Calculated properties

HSE06 run on Cu2NiSn in P4/mmm finished: density of electronic states g(E) within roughly 0.2 eV on either side of the Fermi level = 0.300 states/eV per atom, ⟨v_F⟩ = 10.16 10⁵ m/s
PBEsol run on tetragonal Cd4Au in I4/m finished: density of electronic states g(E) within roughly 0.2 eV on either side of the Fermi level = 0.353 states/eV per atom
SCAN run on orthorhombic YGe2 in Cmcm, lattice fixed to that of YSi2 finished: theoretical E_gap = 0.0 eV [measured: unstrained YGe2 (phase not stated): band gap 0 eV (a metal, no gap)]
LDA run on rhombohedral Sn6CoPd in R-3 (remark: doubtful: it includes the strain energy of another functional's geometry) finished: enthalpy of formation = -0.1 eV atom⁻¹
HSE06 run on Rb3TaTe4 in I-43m finished: electron effective mass = 0.80 m₀
SevenNet-l3i5 (machine-learned potential) run on rhombohedral TmLiSe2 in R-3m (remark: without LO-TO splitting) finished: top zone-centre optical mode = 226 cm-1
MACE-MPA-0 (machine-learned potential) run on Ca3Al3Ge2NbO14 in P321 finished: lowest zone-center optical phonon frequency (negative if imaginary) = 48.43 cm-1
LDA run on tetragonal RhCdSi2 in P4/nmm, lattice fixed to that of ZnRhSi2 finished: density of electronic states g(E) within roughly 0.2 eV on either side of the Fermi level = 0.272 states/eV per atom
DD-RSH-CAM run on hexagonal xenon in P6_3/mmc finished: theoretical E_g (direct) = 10.31 eV [measured: Xe (Fm-3m): band gap 9.28 eV (experimental value quoted from Haensel et al.)]
MS-PBEl run on trigonal Au4Cd3Sr in P3m1 finished: V/N = 23 Å³/atom
PBEsol run on rhombohedral B13P2 in R-3m finished: enthalpy of formation = 0.1 eV atom⁻¹ [measured: formation enthalpy -167 kJ/mol, or -0.115 eV/atom (298 K)]
PET-OMat-S (machine-learned potential) run on Ru4Rh3 in I4/mmm finished: Hill-averaged shear modulus G_H = 166.9 GPa, E_VRH = 415.8 GPa, elastic stiffness c11 = 535.7 GPa, elastic stiffness c12 = 82.43 GPa, elastic stiffness c13 = 197.0 GPa, elastic stiffness c33 = 428.8 GPa
HSE06 run on rhombohedral In2ZnLi in R-3m finished: K_0 = 38 GPa
r²SCAN run on monoclinic C4H12CuN2O4 in P2_1/c finished: max. atomic spin moment m_s = 0.621 μB
PBEsol+U run on trigonal Gd2CN2O2 in P-3m1 finished: max. atomic spin moment m_s = 6.849 μB
r²SCAN run on AgGaSe2 in Ibam finished: V/N = 24 Å³/atom [measured: AgGaSe2 (I-42d): volume 24.26 Å³/atom (diffraction)]